crystal & symmetry & case & experimental value & theory & result \\
\hline
K$_{2}$HgGeSe$_{4}$ & I$\bar{4}$2m & substitutional I impurity at the Se site, on 1 of 16 sublattice sites & - & r2SCAN+D3(BJ)+SOC & calculated width of the largest electronic gap close to E$_{F}$ 1.217 eV; calculated E$_{gap}$ (HOMO-LUMO) 0.000 eV \\
B$_{5}$N$_{3}$PAs & Imm2 & - & - & DFT-HSE06 & calculated width of the largest electronic gap close to E$_{F}$ 1.171 eV; calculated E$_{gap}$ (HOMO-LUMO) 1.171 eV \\
ilmenite-type calcium stannate & - & substitutional S impurity at the O site, on 1 of 24 sublattice sites & undoped CaSnO3 (R-3): band gap = 4.4 eV (powder, optical absorption) & GW (G0W0 from HSE06) & calculated width of the largest electronic gap close to E$_{F}$ 5.180 eV; calculated E$_{gap}$ (HOMO-LUMO) 5.180 eV \\
In2GaPAs2 & P1 & neutral Ga-on-In antisite (site 2 of 3), 36-atom cell & - & DFT-r2SCAN & calculated width of the largest electronic gap close to E$_{F}$ 0.526 eV; calculated E$_{gap}$ (HOMO-LUMO) 0.526 eV \\
lanthanum fluorosulfide & Pnma & substitutional Se impurity at the S site, with 25% selenium & undoped LaSF (P4/nmm): band gap = 2.71 eV (powder, diffuse reflectance) & DFT-PBEsol & calculated width of the largest electronic gap close to E$_{F}$ 2.799 eV; calculated E$_{gap}$ (HOMO-LUMO) 2.799 eV \\
tetragonal magnesium orthotitanate & - & substitutional Hf impurity at the Ti site, on 1 of 4 sublattice sites & - & DFT-r2SCAN & calculated width of the largest electronic gap close to E$_{F}$ 4.026 eV; calculated E$_{gap}$ (HOMO-LUMO) 4.026 eV \\
Al$_{2}$PSb & R3m & - & - & AM05 & calculated width of the largest electronic gap close to E$_{F}$ 0.422 eV; calculated E$_{gap}$ (HOMO-LUMO) 0.422 eV \\
K$_{2}$SrSnBr$_{6}$ & R3 & neutral native K interstitial, 30-atom supercell & - & DD-PBE0 & calculated width of the largest electronic gap close to E$_{F}$ 2.698 eV; calculated E$_{gap}$ (HOMO-LUMO) 2.385 eV; total spin moment per cell 1 μB; largest on-site spin moment 0.401 μB \\
CdHgSe$_{2}$ & I$\bar{4}$2d & neutral vacant Cd site, 32-atom supercell & - & DFT-HSE06 & calculated width of the largest electronic gap close to E$_{F}$ 0.815 eV; calculated E$_{gap}$ (HOMO-LUMO) 0.000 eV \\
NaRhSe2 & R3m & Cl substituting for Se (site 1 of 2), 12.5% Cl & - & mBJ & calculated width of the largest electronic gap close to E$_{F}$ 1.145 eV; calculated E$_{gap}$ (HOMO-LUMO) 0.000 eV \\
Ge2As2Te5 & P-3m1 & Cd substituting for Ge, 1 in 8 & - & MVS & calculated width of the largest electronic gap close to E$_{F}$ 0.553 eV; calculated E$_{gap}$ (HOMO-LUMO) 0.553 eV \\
Cs$_{4}$Au$_{2}$AsBi & Amm2 & substitutional Ge impurity at the Bi site, on 1 of 4 sublattice sites & - & r2SCAN+D3(BJ)-ATM & calculated width of the largest electronic gap close to E$_{F}$ 0.504 eV; calculated E$_{gap}$ (HOMO-LUMO) 0.504 eV \\
InAl$_{3}$AsSb$_{3}$ & P1 & - & - & DFT-HSE06 & calculated width of the largest electronic gap close to E$_{F}$ 0.985 eV; calculated E$_{gap}$ (HOMO-LUMO) 0.985 eV \\
monoclinic wolframite scandium niobate & - & - & band gap = 4.8 eV (monoclinic wolframite-type, powder, UV-vis diffuse reflectance) & DD-r2SCANH & calculated width of the largest electronic gap close to E$_{F}$ 5.875 eV; calculated E$_{gap}$ (HOMO-LUMO) 5.875 eV \\
Mg$_{2}$Zn$_{2}$STe$_{3}$ & Pm & neutral vacant Mg site (next to 4 Te), 32-atom supercell & - & DD-PBE0 & calculated width of the largest electronic gap close to E$_{F}$ 1.416 eV; total spin moment per cell 1.996 μB; largest on-site spin moment 0.291 μB \\
Al8P7As & Amm2 & Ga substituting for Al (site 6 of 6), 1 in 16 & - & DFT-HSE06 & calculated width of the largest electronic gap close to E$_{F}$ 2.149 eV; calculated E$_{gap}$ (HOMO-LUMO) 2.149 eV \\